crystal, symmetry, case, method, remark, result, experiment
monoclinic AgCuAu3Sn3, Pm, "neutral Va_{Au} (site 2 of 3), 32 atoms/cell", PBEsol, -, density of electronic states g(E) within roughly 0.4 eV on either side of the Fermi level 0.443 states/eV per atom, -
ilmenite-type ZnGeO3, R-3, "(11-20) surface plane, 7.5 Å thick layer", r²SCAN+D3(BJ), -, computed electronic band gap 2.62 eV, -
orthorhombic WSeTe, Pnnm, -, rev-vdW-DF2, -, length of lattice vector a 5.890 Å; lattice constant b 13.78 Å; c 3.418 Å; crystallographic density D_x 9.352 g/cm³; average distance from each atom to its closest neighbor 2.608 Å; average spacing between adjacent layers 6.888 Å, -
B2 ScRu, -, "(110) surface plane, 18.2 Å thick layer", PW91, -, density of electronic states g(E) within roughly 0.2 eV on either side of the Fermi level 0.972 states/eV per atom, -
PbFCl-type ZrOS, -, -, r2SCAN, -, volume 13.8 Å³/atom, ZrOS (P213): volume 15.40 Å³/atom (diffraction)
trigonal ordered InSe0.5S0.5, P3m1, "two-dimensional (2D) nanosheet, number of layers: 4", PBEsol+D3(BJ), doubtful, electron affinity (EA) 4.86 eV, -
CsPbBrCl2 perovskite, P4/mmm, -, r²SCAN+D3(BJ), -, heat of formation -1.74 eV/atom, -
hexagonal BaAu5, P6/mmm, "La_{Ba}, sublattice concentration 1/6", MACE-MPA-0 (machine-learned potential), -, energy of substitution 0.03 eV, -
orthorhombic MoW2O9, Cmmm, -, MACE-MPA-0 (machine-learned potential), -, θ_D from elastic constants 554.7 K, -
monoclinic ordered Ge0.75Sn0.125Si0.125, Pm, -, r2SCAN, -, heat of formation 0.06 eV/atom, -
monoclinic ordered Sb2S1.5Se0.5Te, Pm, -, LDA, doubtful: it includes the strain energy of another functional's geometry, heat of formation -0.20 eV/atom, -
orthorhombic Na2CrO4, Cmcm, -, TPSS, -, computed electronic band gap 2.98 eV, -